Computed values

We ran DFT-r2SCAN on LiCa3Ga3 (C2/m) and found that its incompressibility is 37 GPa.

We ran r2SCAN+rVV10 on SrAlF5 (P21/c) and found that its incompressibility is 76 GPa.

When tricalcium aluminate (Ca<sub>3</sub>Al<sub>2</sub>O<sub>6</sub>) (R-3c) is calculated with DFT-r2SCAN, the cell volume per atom is 13.7 Å³/atom. Measurements on Ca3Al2O6 (Pm-3m) find a volume of 13.43 Å³/atom (diffraction).

When intermetallic YIn<sub>2</sub>Sn (P4/mmm) is calculated with DFT-r2SCAN, the formation enthalpy is -0.50 eV/atom.

When HgCuAgGeSe<sub>4</sub> (I-4) is calculated with r2SCAN+rVV10, the incompressibility is 59 GPa.

We ran linear response in r2SCAN on AuCu3-type In<sub>3</sub>Sc and found that its r2SCAN electron-phonon coupling strength is 0.53.

When BaSr<sub>2</sub>P<sub>2</sub>O<sub>8</sub> (R-3m) is calculated with r2SCAN, without spin-orbit coupling, over all directions, the effective mass of electrons is 1.10 m₀.

We ran r2SCAN+U on Cu3SiO5 (C2/m) (temperature: 300) and found that its four-phonon contribution to the total scattering rate of heat-carrying phonons at 300 K (BTE, r2SCAN+U) is 15.5 % and its mean free path at which the normalized cumulative κ<sub>ph</sub> reaches 0.5 at 300 K in r²SCAN+U BTE calculations is 37.0 nm.